{"compound": "LiH2PO3S", "space_group": "Cm", "method": "TPSS", "remark": "doubtful: it includes the strain energy of another functional's geometry", "enthalpy of formation [eV atom⁻¹]": -1.40}
{"compound": "Ta2Nb4CN2", "space_group": "C2", "method": "BEEF-vdW", "remark": "doubtful: it includes the strain energy of another functional's geometry", "enthalpy of formation [eV atom⁻¹]": -0.80}
{"compound": "trigonal Tl2ZrF6", "space_group": "P-3m1, no. 164", "system": "+3% (0001) biaxial strain", "method": "SevenNet-l3i5 (machine-learned potential)", "energy difference ΔE with respect to the unstrained lattice [meV per atom]": 3.837, "mean biaxial stress (tension positive) [GPa]": 1.014}
{"compound": "monoclinic CsK2TlCl4", "space_group": "P2/m, no. 10", "method": "DFT-r2SCAN", "remark": "without LO-TO splitting", "ω_max(Γ) [cm^-1]": 156}
{"compound": "Ba2CaTe3", "space_group": "P-3m1", "method": "DFT-PBEsol", "reciprocal of the direction-averaged inverse hole effective mass [m_0]": 0.364, "G_Hill [GPa]": 19.35, "Young's modulus (Voigt–Reuss–Hill average) [GPa]": 48.93, "elastic tensor component C11 [GPa]": 57.86, "elastic tensor component C12 [GPa]": 18.98}
{"compound": "chalcostibite CuSbS2", "system": "-2.4% (001) biaxial strain", "method": "WC", "mean atomic volume [Å^3/atom]": 20.0, "lab value": "unstrained CuSbS2 (Pnma): volume = 20.70 Å³/atom (diffraction)"}
{"compound": "KSnFI2", "space_group": "P21/m", "method": "rVV10", "remark": "without LO-TO splitting", "ω_max(Γ) [cm^-1]": 369}
{"compound": "Ga2Y3N5", "space_group": "R3m", "method": "DFT-HSE06", "calculated energy gap [eV]": 2.07}
{"compound": "zinc-blende SiGe", "space_group": "F-43m, no. 216", "system": "under uniaxial strain of +0.5% in the [110] direction", "method": "PBEsol on HSE06 bands + SOC", "mean mobility of electrons over crystal directions at room temperature [cm²/(V s)]": 1028, "electron mobility along the stress direction at room temperature [cm²/(V s)]": 1422, "average electron mobility perpendicular to the stress at room temperature [cm²/(V s)]": 830.1, "hole mobility at room temperature averaged over x, y and z [cm²/(V s)]": 1736, "μ_p (∥ stress, 300 K) [cm²/(V s)]": 1142, "average hole mobility perpendicular to the stress at room temperature [cm²/(V s)]": 2033}
{"compound": "rhombohedral In4NAs3", "space_group": "R3m, no. 160", "system": "-2.4% (0001) biaxial strain", "method": "PET-OMat-S (machine-learned potential)", "remark": "without LO-TO splitting", "ω_max(Γ) [cm^-1]": 466}
{"compound": "monoclinic Mo2WRu3Ni6", "space_group": "C2/m, no. 12", "system": "-1.2% (001) biaxial strain", "method": "vdW-DF2", "mean atomic volume [Å^3/atom]": 13.5}
{"compound": "tetragonal zircon BiVO4", "method": "PET-OMat-S (machine-learned potential)", "mean atomic volume [Å^3/atom]": 14.9, "lab value": "volume = 14.63 Å³/atom (diffraction)"}
{"compound": "InAlBP3", "space_group": "Cm", "method": "DFT-PBEsol", "remark": "doubtful", "ε_s": 12.9}
{"compound": "orthorhombic Ti3NbN4", "space_group": "Pmm2, no. 25", "method": "DFT-PBEsol", "remark": "without LO-TO splitting", "ω_max(Γ) [cm^-1]": 647}
{"compound": "orthorhombic Pb2SO", "space_group": "Pmc21, no. 26", "method": "HISS", "calculated energy gap [eV]": 1.53}
{"compound": "hexagonal Y4InAl", "space_group": "P-6m2, no. 187", "system": "same cell size and shape as Sc4InAl", "method": "DFT-PBEsol", "lowest zone-center optical phonon frequency (negative if imaginary) [cm^-1]": 62.87}
{"compound": "trigonal CdHgSe2", "space_group": "P3m1, no. 156", "system": "superlattice with 2/2 periodicity", "method": "DFT-r2SCAN", "mean atomic volume [Å^3/atom]": 29.2}
{"compound": "antiperovskite La3InO", "system": "under an applied pressure of 1 GPa", "method": "DFT-PBEsol", "mean atomic volume [Å^3/atom]": 24.8}
{"compound": "rhombohedral BN", "system": "under an applied pressure of 3 GPa", "method": "rev-vdW-DF2", "remark": "doubtful: two programs disagree under rev-vdW-DF2", "κ_l,avg (300 K) [W/(m K)]": 321.9, "κ_ph(300 K) perpendicular to the c axis [W/(m K)]": 472.5, "lab value": "BN (cubic, F-43m) at ambient pressure: thermal conductivity = 6 W/(cm K), or 600 W/(m K) (300 K); BN (hexagonal, P63/mmc) at ambient pressure: thermal conductivity = 400 W/(m K) (in the basal plane, 298 K, bulk, approximate)"}
{"compound": "tetragonal Ga2Te2Se", "space_group": "I41md, no. 109", "method": "DFT-r2SCAN", "enthalpy of formation [eV atom⁻¹]": -0.45}
{"compound": "Ti3Pd5", "space_group": "P4/mmm", "system": "-1.6% biaxial strain in the (110) plane", "method": "PET-MAD-S 1.6 (machine-learned potential)", "mean atomic volume [Å^3/atom]": 15.1}
{"compound": "tetragonal Ba3In2O6", "space_group": "I4/mmm, no. 139", "system": "under uniaxial strain of +2% in the [110] direction", "method": "DFT-HSE06", "calculated minimum direct band gap [eV]": 2.705}
{"compound": "orthorhombic W2SiGe", "space_group": "Pmmm, no. 47", "system": "same cell size and shape as Ti2SiGe", "method": "DFT-PBEsol", "near-Fermi-level density of states (DOS, window half-width ≈ 0.2 eV) [states/eV per atom]": 0.749, "mean magnitude of the group velocity on the Fermi surface [10⁵ m/s]": 5.260, "Drude ħω_p (rms average over x, y and z) [eV]": 7.898, "orientationally averaged ρλ figure of merit [10⁻¹⁶ Ω m²]": 5.595}
{"compound": "orthorhombic Ta4Cu", "space_group": "Fmmm, no. 69", "method": "DFT (LDA)", "near-Fermi-level density of states (DOS, window half-width ≈ 0.2 eV) [states/eV per atom]": 1.012}